DFT results

Q: What does DFT-r2SCAN give for TaAu4Ag in P4/mmm?
A: The formation energy is -0.1 eV/atom.

Q: What does DFT-HSE06 give for Nb2C in P-3m1 (remark: doubtful: it includes the strain energy of another functional's geometry)?
A: The formation energy is -0.7 eV/atom.
In the lab, Nb2C (β, hexagonal) shows a formation enthalpy of -195.1 kJ/mol (298 K).

Q: What does MACE-MPA-0 (machine-learned potential) give for SrPd2Al in Pmmn?
A: The formation energy is -0.8 eV/atom.

Task: estimate the SCAN result for Ti2SiGe in Pmc21 (1 + 1 superlattice) (remark: doubtful: it includes the strain energy of another functional's geometry).
Answer: formation energy -0.7 eV/atom

Task: estimate the PET-OMat-S (machine-learned potential) result for MnCo2Al2Ga2 in P4mm (superlattice, 1/1 stacking).
Answer: formation energy -0.3 eV/atom

Q: What does PET-OMat-S (machine-learned potential) give for NbNi in Pmma?
A: The formation energy is -0.1 eV/atom.
In experiments on Nb6.5Ni6.5 (alloy, R-3m), the formation enthalpy is -293.8 kJ/mol (calorimetry).

Task: estimate the DFT-PBEsol result for Sc6BC in P2/c (superlattice, 2/2 stacking).
Answer: formation energy -0.1 eV/atom

Q: What does TM give for KBrF in I4/mmm (remark: doubtful: it includes the strain energy of another functional's geometry)?
A: The formation energy is -1.9 eV/atom.

Task: estimate the RPA@r2SCAN result for rock-salt InSe in Fm-3m.
Answer: formation energy -0.5 eV/atom
As measured, InSe (rhombohedral, R3m) has a formation enthalpy of -0.6115 eV/atom (298 K).

Task: estimate the DFT-HSE06 result for HfPd in P4/nmm.
Answer: formation energy -0.7 eV/atom
Measurements on HfPd (Cmcm) find a formation enthalpy of -134.8 kJ/mol (high-temperature mixing calorimetry at 1400 K).

Task: estimate the PET-OMAD-S (machine-learned potential) result for Rh3Sn in Pm-3m.
Answer: formation energy -0.3 eV/atom

Task: estimate the DFT-HSE06 result for ZrNi2SiGe in I4mm (superlattice, 1/1 stacking) (remark: doubtful: it includes the strain energy of another functional's geometry).
Answer: formation energy -0.8 eV/atom

Q: What does DFT-HSE06 give for Cs2NiRhS4 in P2/m (1 + 1 superlattice)?
A: The formation energy is -0.8 eV/atom.

Task: estimate the mBEEF result for Cs2BaSrSb2 in Pmma (2 + 2 superlattice) (remark: doubtful: it includes the strain energy of another functional's geometry).
Answer: formation energy -0.9 eV/atom

Q: What does DFT-PBEsol give for CaAuZn in Pnma?
A: The formation energy is -0.6 eV/atom.

Task: estimate the optB86b-vdW result for Mn4FeCoGe2 in P-4m2 (superlattice, 2/2 stacking) (remark: doubtful: it includes the strain energy of another functional's geometry).
Answer: formation energy -0.2 eV/atom

Q: What does PET-OMat-S (machine-learned potential) give for TiNiPt2Ga2 in Amm2?
A: The formation energy is -0.6 eV/atom.

Q: What does DFT-PBEsol give for TiNbCu4Al2 in P4/mmm (superlattice, 2/2 stacking)?
A: The formation energy is -0.2 eV/atom.

Task: estimate the MACE-MPA-0 (machine-learned potential) result for RuIn2 in P4/mmm.
Answer: formation energy -0.1 eV/atom

Task: estimate the DFT-HSE06 result for Y2BiO2 in I4/mmm (remark: doubtful: it includes the strain energy of another functional's geometry).
Answer: formation energy -2.9 eV/atom

Q: What does MACE-MPA-0 (machine-learned potential) give for Rh3Ni in Pm-3m?
A: The formation energy is 0.0 eV/atom.

Q: What does DFT-HSE06 give for VCoNiSi3 in R3m?
A: The formation energy is -0.4 eV/atom.

Q: What does DFT-PBEsol give for Ta5VPdAu in Pm (2 + 2 superlattice)?
A: The formation energy is -0.1 eV/atom.

Task: estimate the PET-OMat-S (machine-learned potential) result for Mn2CoNi in Cmmm.
Answer: formation energy 0.0 eV/atom